compound  symmetry  system  expt.  functional  remark  result
Ag$_8$Cu  P$\bar{3}$m1  V$_{Cu}$[0] defect, 36-atom cell  -  optPBE-vdW  -  near-Fermi-level density of states (DOS, window half-width ≈ 0.4 eV) 0.274 states/eV per atom
ordered Sn$_{0.75}$Si$_{0.25}$STe  P1  -  -  HSE06+D3(BJ)  doubtful: it includes the strain energy of another functional's geometry  enthalpy of mixing ΔH$_{mix}$ from the P21/c end members SiSTe and SnSTe -2.706 meV per atom
K$_2$TlBr$_3$  Immm  -  -  GGA-PBEsol  -  volume 35.1 Å^3/atom
ScHfZr2  P4/mmm  neutral Sc vacancy, 32-atom cell  -  HSE  -  near-Fermi-level density of states (DOS, window half-width ≈ 0.4 eV) 1.053 states/eV per atom
Cr$_2$Fe$_5$  I4/mmm  (101) facet, 8.4 Å film  -  r²SCAN  doubtful  vacuum work function 3.90 eV
W$_2$Pt$_4$Ni$_3$  -  (100) thin film, about 8 Å thick (on the ordered crystal's own axes)  -  GGA-PBEsol  -  vacuum work function 4.39 eV
C$_2$NH$_8$Br  P2$_1$/m  Te$_{Br}$ defect, 1 in 4  -  r2SCAN+D3(BJ)  -  net magnetic moment of the simulation cell (spin only) 1 Bohr magnetons; maximum local spin moment 0.418 Bohr magnetons
perovskite KFeF$_3$  -  O$_{F}$ defect, 16.7% O  -  r²SCAN  -  mean dopant–neighbour distance over the 2 closest atoms 1.845 Å; relative change in volume per atom -2.455 %
Ti$_5$Ru$_3$  P4/mmm  (110) facet, 4.3 Å film  -  r2SCAN+SOC  -  theoretical band gap E$_g$ 0.00 eV
Ag$_2$PdSn  P$\bar{6}$m2  -  -  r²SCAN  -  E$_f$ 0.13 eV per atom
K$_2$ZrF$_6$  C2/c  (010) facet, 11.4 Å film  -  r²SCAN  -  theoretical smallest valence-to-conduction band gap at the same k-point 6.384 eV
In$_3$P$_2$As  P6$_3$mc  V$_{P}$[0] defect (site 1 of 2), 36-atom cell  -  r²SCAN  -  mean outward relaxation of the nearest neighbours around the defect -0.254 Å; largest atomic shift in the host crystal 0.355 Å
ordered Si$_{0.5}$Ge$_{0.5}$  Imm2  Si$_{Ge}$[0] defect (next to 3 Ge and 1 Si), 32-atom cell  Si0.5Ge0.5 (alloy, amorphous): optical gap 1.45 eV (film, hydrogenated a-Si,Ge:H, about 50 at.% Ge, glow discharge, Tauc plot)  HSE06@PBE  -  theoretical largest energy gap near the Fermi level 1.032 eV; theoretical energy gap between occupied and unoccupied states 1.032 eV
Cs$_2$TlSb  Imm2  -  -  r²SCAN  -  hole effective mass (harmonic mean over directions) 1.010 mₑ
ZrCo$_2$P$_2$  P$\bar{3}$m1  (11$\bar{2}$0) facet, 5.4 Å film  -  GGA-PBEsol  -  theoretical band gap E$_g$ 0.00 eV
Sc$_3$Cu$_2$Zn  P$\bar{3}$m1  V$_{Zn}$[0] defect, 36-atom cell  -  r2SCAN-L  -  near-Fermi-level density of states (DOS, window half-width ≈ 0.4 eV) 0.847 states/eV per atom
α-ThSi2-type LaGe$_2$  I4$_1$/amd  Si$_{Ge}$ defect, 1 in 20  -  r²SCAN  -  near-Fermi-level density of states (DOS, window half-width ≈ 0.4 eV) 0.435 states/eV per atom
La$_2$Au$_3$AgSi$_4$  P$\bar{4}$m2  In$_{Au}$ defect (5-fold site), 1 in 12  -  r2SCAN+SOC  doubtful: it includes the strain energy of another functional's geometry  substitutional energy 1.53 eV
KInSbH  R3m  (11$\bar{2}$0) facet, 11.3 Å film  -  MS-PBEl  -  E$_{vac}$ − E$_{CBM}$ 2.48 eV
ordered CdSe$_{0.6}$Te$_{0.4}$  I$\bar{4}$m2  V$_{Cd}$[0] defect (site 2 of 3), 30-atom cell  CdSe0.6Te0.4 (hexagonal, P63mc): band gap 1.55 eV (film, optical absorption)  HSE  -  theoretical largest energy gap near the Fermi level 1.468 eV; theoretical energy gap between occupied and unoccupied states 0.000 eV
cubic FeZrF$_6$  -  V$_{F}$[0] defect, 32-atom cell  -  r²SCAN  doubtful: the run may have ended in a false, metastable or unconverged electronic or spin state  near-Fermi-level density of states (DOS, window half-width ≈ 0.4 eV) 0.181 states/eV per atom; spin polarization near E$_F$ -99.97 %
A15 Nb3Pt  Pm-3n  Cr substituting for Pt, 1 in 8  -  r²SCAN  -  substitutional energy 1.71 eV
LiCuAlGaSe$_4$  I$\bar{4}$  -  -  r2SCANh  -  theoretical band gap E$_g$ 1.96 eV
NaLiSeO$_4$  I$\bar{4}$  (100) facet, 5.3 Å film  -  HSE  -  ionisation energy 7.82 eV